Computed values

- Cs2Au2ICl5 in Pmm2: r2SCAN D_calc 4.87 g/cm^3, ΔE vs. competing phases 5 meV atom⁻¹, cohesion energy 2.79 eV per atom
- Br2CsGeI in No. 123: r²SCAN+rVV10 cell volume per atom 36 A^3/atom
- Pt2S2Ta11W3 in No. 99: r²SCAN+rVV10 enthalpy of formation -0.4 eV per atom
- Ru2S3Se in No. 4: r²SCAN+rVV10 total magnetic moment per atom 0.0 μB/atom
- K2As3 in Fmmm: r²SCAN+rVV10 cell volume per atom 31 A^3/atom
- HgO in No. 221: r²SCAN+rVV10 cell volume per atom 13 A^3/atom [expt.: HgO (Imm2): volume = 16.13 Å³/atom (diffraction)]
- infinite-layer FeO2Sr: PBE bulk elastic modulus 103 GPa
- α-OTi: PBEsol+DMFT at 600 K, paramagnetic m*/m_band (DMFT) 1.3, Sommerfeld coefficient γ per formula unit from DMFT 1.6 mJ/(mol K²), largest equal-time local moment along one axis in DMFT 1.48 μB, maximum persistent local magnetic moment along one axis in the paramagnetic state (DMFT) 0.2 μB, charge gap of the paramagnetic DMFT solution 0.0 eV
- Cs2CuO3 in No. 12: r2SCAN largest local moment 0.31 μB, net magnetization 0.00 T, ferromagnetic stabilization energy relative to the lowest competing magnetic order -3 meV per magnetic atom
- AgCl5Li4 in No. 4: HSE06 theoretical minimum direct band gap 5.45 eV
- CoCs2Mn2S4 in No. 21: r2SCAN cell volume per atom 25 A^3/atom
- Al2Mn3O12Si3 garnet: r²SCAN+U bulk elastic modulus 179 GPa [expt.: bulk modulus = 172.3 GPa (spessartine, from measured single-crystal elastic constants)]
- TiCuGe in I4/mmm: r²SCAN+rVV10 theoretical band gap 0.0 eV
- Sr3Fe2O8 in R-3m: r2SCAN total magnetic moment per atom 0.0 μB/atom
- Heusler PbPd2U: r2SCAN cell volume per atom 21 A^3/atom
- ilmenite-type GeMnO3: r²SCAN+U theoretical minimum direct band gap 2.68 eV
- 15R-SiC in R3m: PBE theoretical minimum direct band gap 1.98 eV [expt.: SiC (3C, F-43m): smallest direct gap = 6.0 eV (298 K)]
- B2Mo2Si in No. 63: r2SCAN cell volume per atom 11 A^3/atom
- FeHO5Sc2 in No. 164: r²SCAN+rVV10 cell volume per atom 11 A^3/atom
- CsLiBrCl in Cmcm: the RPA on the volume (on PBEsol's orbitals) volume in the random-phase approximation 31.01 A^3/atom
- Li2MnSiO4 in Pmn21: r2SCAN total magnetic moment per atom 0.0 μB/atom
- BrF4Rb2Y in No. 123: r²SCAN+rVV10 D_calc 4.35 g/cm^3, ΔE vs. competing phases 28 meV atom⁻¹, cohesion energy 4.89 eV per atom
- Li2O6TeZr in No. 146: the RPA on the volume (on PBEsol's orbitals) volume in the random-phase approximation 10.70 A^3/atom [expt.: volume = 10.69 Å³/atom (diffraction)]
- C8Ta4W3Zr in No. 166: r2SCAN cell volume per atom 11 A^3/atom
- Fe2Li4O9 in No. 1: PBE D_calc 2.60 g/cm^3, ΔE vs. competing phases 87 meV atom⁻¹, cohesion energy 4.26 eV per atom
- La4O4Se3 in P-1: G0W0@r²SCAN (with r²SCAN's spin-orbit coupling added) minimum vertical band gap from one-shot GW with spin-orbit coupling 1.88 eV, lowest direct bandgap relative to the fundamental bandgap (one-shot GW with spin-orbit interaction) 0.00 eV
- ClCo2CsF5 in No. 46: r2SCAN cell volume per atom 17 A^3/atom
- CrF4O2V in No. 1: r²SCAN+rVV10 D_calc 3.86 g/cm^3, ΔE vs. competing phases 2 meV atom⁻¹, cohesion energy 5.14 eV per atom
- S3Sc4Sn in No. 187: PBE enthalpy of formation -1.6 eV per atom
- Cl3NaO4Ta2 in No. 139: r²SCAN+rVV10 bulk elastic modulus 53 GPa
- hexagonal GaMn3: r2SCAN theoretical band gap 0.0 eV [expt.: GaMn3 (tetragonal DO22, I4/mmm): band gap = 0 eV (a metal, no gap)]
- rhombohedral FOTm: r2SCAN D_calc 9.13 g/cm^3, ΔE vs. competing phases 10 meV atom⁻¹ [expt.: FOTm (phase not stated): density = 8.93 g/cm³]